orthorhombic ZrP₂ [#62] | GGA-PBEsol | lattice constant a: 6.414 angstrom | b lattice parameter: 3.478 angstrom | cell length c: 8.723 angstrom | theoretical density: 5.228 g cm⁻³ | mean nearest-neighbour distance: 2.579 angstrom | smallest interatomic separation: 2.364 angstrom [observed: a = 6.505, b = 3.517, c = 8.757 Å (diffraction, on the paper's own axes), density = 5.098 g/cm³ (X-ray)]
trigonal ordered Hg₀.₅Zn₀.₅Se [#156] | GGA-PBEsol | lattice constant a: 4.145 angstrom | cell length c: 6.877 angstrom | theoretical density: 6.880 g cm⁻³ | mean nearest-neighbour distance: 2.503 angstrom | smallest interatomic separation: 2.442 angstrom
Al₂O₃, (0001) film, ~9 Å thick | GGA-PBEsol | lattice constant a: 4.780 angstrom | mean nearest-neighbour distance: 1.798 angstrom | distance between the outermost atomic planes: 6.678 angstrom
CuAu-type InCuSe₂ | GGA-PBEsol | lattice constant a: 4.098 angstrom | cell length c: 5.737 angstrom | theoretical density: 5.798 g cm⁻³ | mean nearest-neighbour distance: 2.451 angstrom | mean In–neighbor distance (4 nearest neighbors): 2.616 angstrom [observed: InCuSe2 (chalcopyrite, I-42d): density = 5.77 g/cm³]
α-GeSe | rev-vdW-DF2 | lattice constant a: 11.00 angstrom | b lattice parameter: 3.891 angstrom | cell length c: 4.381 angstrom [observed: a = 10.79, b = 3.82, c = 4.38 Å (diffraction, on the paper's own axes)]
Sc4InN5 [I4/m] | GGA-PBE | lattice constant a: 7.215 angstrom | cell length c: 4.549 angstrom
Ca5Si3 [Fmmm], Ni substituting for Si (8-fold site), 1 in 12 | GGA-PBEsol | lattice constant a: 10.69 angstrom | b lattice parameter: 10.69 angstrom | cell length c: 14.49 angstrom | doped-site bond distance d_avg, averaged over the 8 nearest neighbours: 3.172 angstrom | relative change in volume per atom: -0.475 %
CaTiO3 [R-3] | r²SCAN | lattice constant a: 5.296 angstrom | cell length c: 15.05 angstrom | theoretical density: 3.706 g cm⁻³ | mean nearest-neighbour distance: 1.969 angstrom | mean Ti–neighbor distance (6 nearest neighbors): 1.992 angstrom [observed: CaTiO3 (perovskite, Pnma): density = 3.98 g/cm³]
orthorhombic Al₂CuIr [#67] | GGA-PBE | lattice constant a: 5.114 angstrom | b lattice parameter: 8.126 angstrom | cell length c: 5.248 angstrom [observed: a = 5.065 Å (X-ray powder diffraction, on the paper's own axes)]
Fe3Ni2 [C2/m] | GGA-PBEsol | lattice constant a: 11.48 angstrom | b lattice parameter: 3.973 angstrom | cell length c: 2.420 angstrom | theoretical density: 8.686 g cm⁻³ | mean nearest-neighbour distance: 2.399 angstrom | lattice angle β of the conventional cell: 99.39 degrees
trigonal MoVO₂ [#164] | GGA-PBE (remark: doubtful) | lattice constant a: 2.736 angstrom | cell length c: 5.968 angstrom | theoretical density: 7.680 g cm⁻³ | mean nearest-neighbour distance: 2.153 angstrom | smallest interatomic separation: 2.134 angstrom
trigonal GeSi₂ [#164], C_Ge, on 1 of 8 sublattice sites | GGA-PBE | lattice constant a: 3.868 angstrom | cell length c: 9.428 angstrom | doped-site bond distance d_avg, averaged over the 4 nearest neighbours: 2.062 angstrom | relative change in volume per atom: -5.487 %
InAlNSb [P3m1] | GGA-PBEsol | lattice constant a: 3.869 angstrom | cell length c: 6.552 angstrom | theoretical density: 5.426 g cm⁻³ | mean nearest-neighbour distance: 2.154 angstrom | smallest interatomic separation: 1.865 angstrom
dolomite MgCaC₂O₆ [#148] | GGA-PBEsol | lattice constant a: 4.814 angstrom | cell length c: 15.89 angstrom | theoretical density: 2.882 g cm⁻³ | mean nearest-neighbour distance: 1.478 angstrom | mean C–neighbor distance (3 nearest neighbors): 1.291 angstrom [observed: a = 4.84, c = 15.95 Å (dolomite), density = 2.85 g/cm³ (dolomite)]
orthorhombic Nb₃W [#47], Ta_Nb (site 1 of 3), -0.8% (100) biaxial strain ({110} of the parent cubic lattice), 8.33% Ta-doped | GGA-PBEsol | lattice constant a: 3.211 angstrom | b lattice parameter: 4.538 angstrom | cell length c: 4.626 angstrom | doped-site bond distance d_avg, averaged over the 8 nearest neighbours: 2.802 angstrom | relative change in volume per atom: -0.004 %
trigonal GeSi₈C₃ [#156] | GGA-PBEsol | lattice constant a: 3.389 angstrom | cell length c: 17.79 angstrom
monoclinic TaScS₆ [#6] | r²SCAN+D3(BJ) | lattice constant a: 5.059 angstrom | b lattice parameter: 3.450 angstrom | cell length c: 8.975 angstrom
cubic Ag₇Li [#225], Mg_Ag (next to 12 Ag), on 1 of 28 sublattice sites | DFT-LDA | lattice constant a: 7.963 angstrom | doped-site bond distance d_avg, averaged over the 12 nearest neighbours: 2.814 angstrom | relative change in volume per atom: 0.020 %
orthorhombic In₂Te₃ [#71] | GGA-PBE | lattice constant a: 4.451 angstrom | b lattice parameter: 6.298 angstrom | cell length c: 22.43 angstrom
rhombohedral ordered In₀.₅Ga₀.₅As₀.₅Sb₀.₅ [#160], Cd_In, on 1 of 7 sublattice sites | GGA-PBE | lattice constant a: 4.371 angstrom | cell length c: 21.48 angstrom | doped-site bond distance d_avg, averaged over the 4 nearest neighbours: 2.706 angstrom | relative change in volume per atom: -0.877 %
hexagonal GaFe₃Zr₂ [#194], Zn_Ga, on 1 of 6 sublattice sites | GGA-PBEsol | lattice constant a: 4.947 angstrom | cell length c: 8.053 angstrom | doped-site bond distance d_avg, averaged over the 6 nearest neighbours: 2.499 angstrom | relative change in volume per atom: -0.168 %
hexagonal KO [#189], Cl_O (site 1 of 2), on 1 of 18 sublattice sites | GGA-PBE | lattice constant a: 7.175 angstrom | cell length c: 5.434 angstrom | mean nearest-neighbor distance d_NN of the dopant site: 2.913 angstrom | relative change in volume per atom: 7.075 %
trigonal ordered Ge₀.₆₂₅Si₀.₃₇₅ [#156], In_Ge (site 4 of 5), on 1 of 20 sublattice sites | GGA-PBEsol | lattice constant a: 3.950 angstrom | cell length c: 13.05 angstrom | doped-site bond distance d_avg, averaged over the 4 nearest neighbours: 2.550 angstrom | relative change in volume per atom: 1.256 %
monoclinic ordered AlP₀.₂₅Sb₀.₇₅ [#8] | GGA-PBEsol | lattice constant a: 15.71 angstrom | b lattice parameter: 4.227 angstrom | cell length c: 7.309 angstrom | lattice angle β of the conventional cell: 117.7 degrees
monoclinic Ge₃Si₅C₅Sn₃ [#6], B_C (site 5 of 5), with 10% boron | r²SCAN | lattice constant a: 6.274 angstrom | b lattice parameter: 3.447 angstrom | cell length c: 12.04 angstrom | mean nearest-neighbor distance d_NN of the dopant site: 1.916 angstrom | relative change in volume per atom: 0.587 %
triclinic ZrCl₄ [#2], Br_Cl (1-fold site), on 1 of 24 sublattice sites | r²SCAN+D3(BJ) | lattice constant a: 6.223 angstrom | b lattice parameter: 6.321 angstrom | cell length c: 7.400 angstrom | mean nearest-neighbor distance d_NN of the dopant site: 2.468 angstrom | relative change in volume per atom: 1.045 %
orthorhombic Ni₂Si [#62], Al_Si, with 12.5% aluminum | GGA-PBE | lattice constant a: 4.988 angstrom | b lattice parameter: 3.747 angstrom | cell length c: 7.121 angstrom | doped-site bond distance d_avg, averaged over the 10 nearest neighbours: 2.477 angstrom | relative change in volume per atom: 0.474 %
trigonal AlGaInAs₃ [#156], Si_Ga, on 1 of 4 sublattice sites | r²SCAN | lattice constant a: 4.125 angstrom | cell length c: 10.05 angstrom | doped-site bond distance d_avg, averaged over the 4 nearest neighbours: 2.433 angstrom | relative change in volume per atom: 0.324 %
orthorhombic SnCd₂O₄ [#55] | GGA-PBE | lattice constant a: 5.645 angstrom | b lattice parameter: 10.11 angstrom | cell length c: 3.241 angstrom [observed: a = 5.546, b = 9.888, c = 3.193 Å (diffraction, on the paper's own axes)]
VPtSi [F-43m] | GGA-PBEsol | lattice constant a: 5.759 angstrom
B-Nb₂O₅, Cl_O (next to 3 Nb), on 1 of 20 sublattice sites | GGA-PBEsol | lattice constant a: 12.98 angstrom | b lattice parameter: 4.991 angstrom | cell length c: 5.631 angstrom | doped-site bond distance d_avg, averaged over the 3 nearest neighbours: 2.444 angstrom | relative change in volume per atom: 5.434 %
orthorhombic NiZrGe₂ [#31] | GGA-PBE | lattice constant a: 3.944 angstrom | b lattice parameter: 6.080 angstrom | cell length c: 5.505 angstrom | theoretical density: 7.427 g cm⁻³ | mean nearest-neighbour distance: 2.505 angstrom | smallest interatomic separation: 2.430 angstrom